First-principles data

Compound & Symmetry & Case & Theory & Remark & Result & observed \\
\hline
Sn$_{2}$Nb$_{2}$Zr$_{3}$Si & Cmcm & - & DFT (r2SCAN) & - & maximum magnetic moment on an individual atom 0.17 μB; magnetization 0.05 T; absolute DOS spin polarization at E$_{F}$ 9 %; energy gain of the FM state over the most stable alternative spin configuration 5.1 meV per magnetic atom & - \\
IrMo3O12 & P1 & - & r2SCAN+U & - & ΔE$_{f}$ -1.54 eV atom⁻¹ & - \\
LiAlB4C4 & P21/c & - & diffusion Monte Carlo on cohesion (with LDA's fixed nodes, against r2SCAN) & - & DMC correction to the cohesive energy -0.10 eV atom⁻¹ & - \\
WN2 & P-6m2 & - & DFT-PBEsol & - & cell volume per atom 9.4 Å3/atom & WN2 (R-3m): volume = 13.18 Å³/atom (diffraction) \\
Mn5AgAs2 & Pmmn & - & r2SCAN+rVV10 & - & theoretical energy gap 0.00 eV & - \\
Cu$_{2}$Ni$_{2}$Co & R$\bar{3}$m & - & DFT-PBEsol & - & shear modulus 89 GPa; Young's modulus (Y) 233 GPa & - \\
FeW & P6$_{3}$/mmc & - & DFT (r2SCAN) & - & cell volume per atom 13.7 Å3/atom & - \\
BeMn$_{2}$Ba$_{2}$As$_{2}$Te$_{2}$ & P$\bar{4}$m2 & (111)-oriented surface & r2SCAN+rVV10 & - & γ$_{surf}$ 0.77 J m⁻² & - \\
PdTe$_{5}$ & P2/m & - & r2SCAN+rVV10 & - & cell volume per atom 28.6 Å3/atom & - \\
GaAu$_{3}$BaS$_{4}$ & Pna2$_{1}$ & - & DFT (r2SCAN) & - & ΔE$_{f}$ -0.87 eV atom⁻¹ & - \\
FeScGe & P$\bar{6}$2m & (11$\bar{2}$0)-oriented surface & DFT (r2SCAN) & - & γ$_{surf}$ 1.63 J m⁻² & - \\
BaC$_{2}$ & Cmcm & - & DFT (r2SCAN) & - & optical dielectric constant calculated with r2SCAN 4.02 & - \\
Mo$_{2}$ZrO$_{5}$ & C2/c & - & DFT (r2SCAN) & - & cell volume per atom 11.5 Å3/atom & - \\
Sc$_{2}$LaGe$_{3}$ & P$\bar{1}$ & - & DFT (r2SCAN) & - & theoretical density 5.63 g/cm^3; energy relative to the most stable decomposition products 26 meV/atom; cohesive energy 4.83 eV atom⁻¹; DOS(E$_{F}$) 0.46 per eV per atom & - \\
Mg$_{2}$BO$_{4}$H & P2$_{1}$ & - & r2SCAN+rVV10 & without LO-TO splitting & maximum zone-center phonon frequency (no LO-TO splitting) 3581 cm-1 & - \\
KVH$_{2}$P$_{2}$O$_{6}$ & Cmc2$_{1}$ & - & r2SCAN+U & the magnetic order is undecided & net magnetic moment μ 0.17 μB/atom & - \\